Calculated properties

tetragonal Sc2IrCd (space group P4/mmm) was studied in DFT-r2SCAN, where its root-mean-square Fermi velocity equals 5.03 10⁵ m/s, its plasma frequency along a equals 3.56 eV, its plasma frequency along b equals 5.07 eV and its plasma frequency along c equals 3.72 eV. K3Ta(O2)4 (space group I-42m) was studied in DFT-r2SCAN, where its formation energy equals -1.57 eV/atom. Within DFT-r2SCAN, orthorhombic YSn2 (space group Cmmm) is found to have a formation energy of -0.49 eV/atom. In the lab, YSn2 (Cmcm) shows a formation enthalpy of -194.5 kJ/mol, or -0.6721 eV/atom (direct isoperibol calorimetry). Within DFT-r2SCAN, cubic Th6Mn23 (space group Fm-3m) is found to have a density of 8.30 g/cm³, an energy above competing phases of -14 meV/atom, a cohesive energy of 3.83 eV/atom and a states at Fermi level of 0.55 per eV per atom. Within DFT-r2SCAN, Bi4Si3O12 (space group I-43d) is found to have a net magnetic moment of 0.00 μB/atom. Hg3In4S (space group R-3m) was studied in r2SCAN+rVV10, where its volume equals 24.5 Å³/atom. Within r2SCAN+U, the (21-31) surface of Mn3TeO6 (space group R-3) is found to have a surface energy of 0.91 J/m2. monoclinic CsHg2Cl5 (space group P21/m) was studied in r2SCAN+rVV10, where its static dielectric constant equals 12.3.